| Compound | Symmetry | observed | Method | ΔHf [eV/atom] |
|---|---|---|---|---|
| CuGe4Te4 | P-43m, No. 215 | - | r2SCAN meta-GGA | 0.1 |
| Ti4Ru2RhBi2 | I4/mmm, No. 139 | - | r2SCAN meta-GGA | -0.5 |
| Lu2NiSn6 | Cmmm, No. 65 | - | r2SCAN meta-GGA | -0.4 |
| AgZnBeAlTe4 | P222, No. 16 | - | r2SCAN+rVV10 | -0.4 |
| Th8Co5Si9 | Amm2, No. 38 | - | r2SCAN meta-GGA | -0.6 |
| SnV2Br6 | P-31c | - | r2SCAN+rVV10 | -1.1 |
| RbIn31 | I4/mmm | - | DFT (PBEsol) | 0.0 |
| KBa2Si | Cmcm, No. 63 | - | r2SCAN+rVV10 | -0.2 |
| Nb2ReRuAu2 | P4mm, No. 99 | - | r2SCAN meta-GGA | 0.0 |
| SrMg6Al6Ti2O20 | R-3, No. 148 | - | r2SCAN+U | -3.2 |
| CaBiZnO2(AsO4) | Pnma, No. 62 | - | r2SCAN meta-GGA | -1.9 |
| SrCrN2 | P2_1/c, No. 14 | - | r2SCAN meta-GGA | -1.0 |
| Cd2Zn2PS2Br | P222_1, No. 17 | - | r2SCANh | -0.7 |
| Mg4Be7SiTe12 | P1, No. 1 | - | HSEsol | -0.5 |
| CaYSi2Te6 | R3, No. 146 | - | r2SCAN+rVV10 | -0.8 |
| CuAlSiTe4 | I-4, No. 82 | - | r2SCAN+rVV10 | -0.3 |
| CaMg7O8 | Fm-3m | - | DFT (PBEsol) | -2.7 |
| B23C18N23 | Cm, No. 8 | - | r2SCAN meta-GGA | -1.0 |
| Hf2Hg2N | P-3m1, No. 164 | - | r2SCAN meta-GGA | -0.8 |
| Sr2TeBr2 | R-3m, No. 166 | - | r2SCAN+rVV10 | -2.2 |
| tellurium trioxide | P2_1/m, No. 11 | TeO3 (R-3c): formation enthalpy -83.6 kcal/mol, or -0.906 eV/atom | HSE06 hybrid DFT | -0.8 |
| 6H-perovskite Ba3ZrIr2O9 | - | - | r2SCAN meta-GGA | -2.4 |
| 2H-tantalum disulfide | P6_3/mmc, No. 194 | formation enthalpy -1.223 eV/atom (powder, Kubaschewski's thermochemical tables) | r2SCAN+D4 | -1.2 |
| Sr2Sc3Ge4 | Pnma, No. 62 | - | r2SCAN meta-GGA | -0.8 |
| platinum(II) sulfate | P4_2/m, No. 84 | - | r2SCAN meta-GGA | -1.0 |
| KMgBO3 | P2_13, No. 198 | - | r2SCAN meta-GGA | -2.6 |
| ThSiC2 | P2_12_12_1, No. 19 | - | r2SCAN meta-GGA | -0.1 |
| Mg3Hf6N8 | P-3m1 | - | r2SCAN meta-GGA | -1.6 |
| CrRh2Ir4 | P-31m, No. 162 | - | r2SCAN meta-GGA | -0.1 |
| Mo13N24 | P-6m2, No. 187 | - | r2SCAN+rVV10 | -0.5 |
| ZnB6N6 | P31m, No. 157 | - | r2SCAN meta-GGA | -1.2 |
| Zr8Sn | I4/mmm, No. 139 | - | r2SCAN meta-GGA | -0.2 |